| Formula | Symmetry | System | Theory | Remark | Result | lab value |
|---|---|---|---|---|---|---|
| rhombohedral ordered Ga1.75Al0.25PBi | R3m, no. 160 | - | SevenNet-l3i5 (machine-learned potential) | - | bulk modulus B 51 GPa | - |
| orthorhombic NaGaSe2 | Ibam, no. 72 | - | PET-OMat-S+D3(BJ) (machine-learned potential) | - | softest optical mode frequency at q = 0 (negative if unstable) 77.69 cm⁻¹ | - |
| monoclinic C4H8N2S2 | C2/c, no. 15 | pressurized to 2 GPa | HSE06+D3 | - | distance from sulfur to the furthest atom in its first coordination sphere 1.837 Å; volume change -11.65 % | - |
| rhombohedral Te2Se | R3m, no. 160 | under biaxial strain of +2.4% in the (0001) plane | PET-OMat-S+D3(BJ) (machine-learned potential) | - | volume per atom 30.4 Å³ per atom | - |
| Cu9Ni2Au | P4/mmm | - | PBEsol+SOC | - | DOS near E_F (about ±0.4 eV) 0.512 states/eV per atom | - |
| monoclinic gadolinium disulfide | P21/c, no. 14 | - | HSE06 | doubtful: it includes the strain energy of another functional's geometry | formation energy -1.87 eV/atom | - |
| hexagonal ScHfN | P-6m2, no. 187 | pressurized to 2.5 GPa | PBEsol | - | volume per atom 14.8 Å³ per atom | - |
| rhombohedral ordered Sn0.5Si1.5O3 | R3, no. 146 | R3-type order, 46% pairs of dissimilar atoms | r²SCAN+rVV10 | - | unit-cell edge length a 4.832 Å; lattice parameter c 18.88 Å; volumetric mass density 3.901 g/cm^3; mean nearest-neighbor separation 1.840 Å | - |
| monoclinic Mg4Zr4Pd7Pt | Cm, no. 8 | - | HSE06 | - | volume per atom 17.8 Å³ per atom | - |
| rhombohedral PdNi5Te6Se2 | R3m, no. 160 | - | GAM | - | DOS near E_F (about ±0.4 eV) 0.634 states/eV per atom | - |
| trigonal Ag7Si2 | P-3m1, no. 164 | - | WC | doubtful: it includes the strain energy of another functional's geometry | formation energy 0.14 eV/atom | - |
| rhombohedral tantalum(IV) sulfide | R3m, no. 160 | pressurized to 6 GPa | rVV10 | - | volume per atom 18.2 Å³ per atom | TaS2 (Fmm2) at ambient pressure: volume 35.06 Å³/atom (diffraction) |